DFT results

Calculations on MoZrHfSe₆ (R3, No. 146) with rev-vdW-DF2 yield a mean atomic volume of 23.1 Å³ per atom.
Calculations on RhRbCsCl₄Br₂ (I4̄m2, No. 119) with r2SCAN yield a mean atomic volume of 29.9 Å³ per atom.
Calculations on platinum trifluoride (P321, No. 150) with PET-OMAD-S (machine-learned potential) yield a mean atomic volume of 15.5 Å³ per atom.
Calculations on Zn₃Hg₃SSe₅ (P3m1, No. 156) with GAM yield a mean atomic volume of 28.0 Å³ per atom.
With PBEsol, we obtain for zinc-blende BeS (F-43m) (+1% biaxial strain in the (001) plane) a mean atomic volume of 14.3 Å³ per atom.
With PBEsol, we obtain for MnAu2In (Pmmm) a mean atomic volume of 17.3 Å³ per atom.
With WC, we obtain for Pt₃Fe (P4/mmm, No. 123) (remark: not the ground state) a mean atomic volume of 14.4 Å³ per atom. In experiments on Pt3Fe (Pm-3m), the volume is 14.42 Å³/atom (diffraction).
With r2SCAN, we obtain for Al₁₀Ga₂AsP₇Sb₄ (Cm, No. 8) a mean atomic volume of 23.5 Å³ per atom.
With r2SCAN, we obtain for Al₃Co₃MoTa (Pmm2, No. 25) (remark: doubtful) a mean atomic volume of 13.6 Å³ per atom.
With PBEsol+D3(BJ), we obtain for Hg3STe2 (C2) (C2 order with 48% unlike pairs) (remark: doubtful: it relaxed to a cell whose proportions differ from the given one's by over 8%) a mean atomic volume of 25.6 Å³ per atom.
With LDA, we obtain for In3AlNP3 (Amm2) a mean atomic volume of 20.9 Å³ per atom.
Calculations on Ru₃HfN₄ (C2/m, No. 12) with vdW-DF-cx yield a mean atomic volume of 10.3 Å³ per atom.
With HSE06, we obtain for niobium(II) sulfide (P6̄m2, No. 187) (+0.75% biaxial strain in the (0001) plane) a mean atomic volume of 15.4 Å³ per atom. Measurements on unstrained NbS (P-6m2) find a volume of 15.55 Å³/atom (diffraction).
With PET-OMat-S (machine-learned potential), we obtain for ScSrS₂ (R3̄m, No. 166) a mean atomic volume of 22.0 Å³ per atom.
With r2SCAN, we obtain for PdAg₆ (R3̄, No. 148) a mean atomic volume of 16.9 Å³ per atom.
With r2SCAN, we obtain for Co₅RhMo₂ (Amm2, No. 38) a mean atomic volume of 11.9 Å³ per atom.
With PET-MAD-S 1.6 (machine-learned potential), we obtain for CuBSeS (P4̄, No. 81) a mean atomic volume of 15.5 Å³ per atom.
Calculations on A15 V3Si (Pm-3n) (-0.75% uniaxial strain along [111]) with r2SCAN yield a mean atomic volume of 12.8 Å³ per atom. Experiment gives unstrained V3Si (Pm-3n) a volume of 13.30 Å³/atom (diffraction).
With r2SCAN+rVV10, we obtain for PtSn₂VS₈ (P3̄m1, No. 164) (spins alternating (10-10) planes) a mean atomic volume of 20.8 Å³ per atom.
With LDA, we obtain for FeB-type zirconium monogermanide (at 2 GPa) a mean atomic volume of 17.9 Å³ per atom.
With PET-OMAD-S (machine-learned potential), we obtain for Mo₄VNb (P2₁/m, No. 11) (+2.4% biaxial strain in the (001) plane) a mean atomic volume of 15.6 Å³ per atom.
With PET-OMAD-S (machine-learned potential), we obtain for AlCu₂Au (P2₁/m, No. 11) a mean atomic volume of 13.6 Å³ per atom.
With SevenNet-0 (machine-learned potential), we obtain for Sn₄Cu₂NbZr (Cm, No. 8) a mean atomic volume of 20.0 Å³ per atom.
With SevenNet-0 (machine-learned potential), we obtain for AgCdPS4 (I-4) a mean atomic volume of 25.1 Å³ per atom.